Calculated properties

We ran rMS-RPBEl on Au4 Cu1 Ga2 Zn1 (P4/mmm, #123) and found that its V/N is 16 A^3/atom.
In experiments on PuNi2 (Fd-3m), the volume is 15.29 Å³/atom (diffraction). When C15 PuNi2 is calculated with PBEsol (remark: doubtful), the V/N is 14 A^3/atom.
When C1 Mo2 N1 Ti2 (Imm2, #44) ((100)-plane biaxial strain: -4.5%) is calculated with PBEsol, the V/N is 12 A^3/atom.
When S2 Se4 Zr3 (P3m1, #156) is calculated with rev-vdW-DF2 (remark: doubtful: the gap is so narrow that the bands may be inverted), the directionally averaged hole effective mass (harmonic mean) is 0.257 mₑ.
When Ga4AlBP6 (P3m1) is calculated with GFN1-xTB (tight binding), the bulk modulus B is 78 GPa.
We ran TASK on Mn1 N2 Se2 (P-3m1, #164) and found that its average DOS within approximately ±0.2 eV of the Fermi level is 0.147 states/eV per atom, its electron spin polarization in an energy window around EF is 98.87 % and its largest local magnetic moment (spin contribution) is 3.689 μB.
When Cd1 Mg2 Sn1 Te4 (I-4, #82) is calculated with PET-MAD-S 1.6 (machine-learned potential), the formation enthalpy is -0.7 eV per atom.
When CoNi (Pm-3m) is calculated with mBEEF, the V/N is 11 A^3/atom.
We ran PET-OMat-S (machine-learned potential) on Bi3 In4 Ni5 (P3m1, #156) and found that its V/N is 21 A^3/atom.
When B2 Co3 (Imma, #74) (in the unit cell of Ir3B2) is calculated with PBEsol, the average DOS within approximately ±0.2 eV of the Fermi level is 0.907 states/eV per atom, the electron spin polarization in an energy window around EF is -32.05 % and the largest local magnetic moment (spin contribution) is 0.710 μB.
We ran HSE06 on Hg2 Mg2 Te5 Zn1 (I-4m2, #119) ((001)-plane biaxial strain: -1%) and found that its computed minimum vertical band gap is 1.292 eV.
In the lab, C1 O2 (alpha-C1 O2 (cubic), Pa-3) shows a highest zone-centre phonon of 2344 cm⁻¹ (film, 65 K, infrared transmission spectroscopy). When C1 O2 (Pbcn, #60) (P = 1.5 GPa) is calculated with CHGNet 0.3.0+D3(BJ) (machine-learned potential) (remark: without LO-TO splitting), the highest-frequency Γ mode without LO–TO splitting is 2375 cm-1.
When Co1 Mn4 Ni4 Pt1 (P4/m, #83) ((001)-plane biaxial strain: +1%) is calculated with optB86b-vdW (remark: not the ground state), the computed E_gap is 0.0 eV.
We ran PET-OMat-S (machine-learned potential) on In5SbAs4 (I4/mmm) and found that its formation enthalpy is 0.0 eV per atom.
When Hg5 S2 Te3 (I-4m2, #119) (sheared by +1.12% between the [001] and [110] axes) is calculated with r2SCAN, the avg. NN distance rNN is 2.691 Å, the distance from tellurium to the closest atom in its first coordination shell is 2.805 Å and the longest center-to-vertex distance in the Te coordination polyhedron is 2.831 Å.
We ran MACE-MPA-0 (machine-learned potential) on Ag3 Ca2 O6 Ru1 (C2/m, #12) (remark: without LO-TO splitting) and found that its highest-frequency Γ mode without LO–TO splitting is 569 cm-1.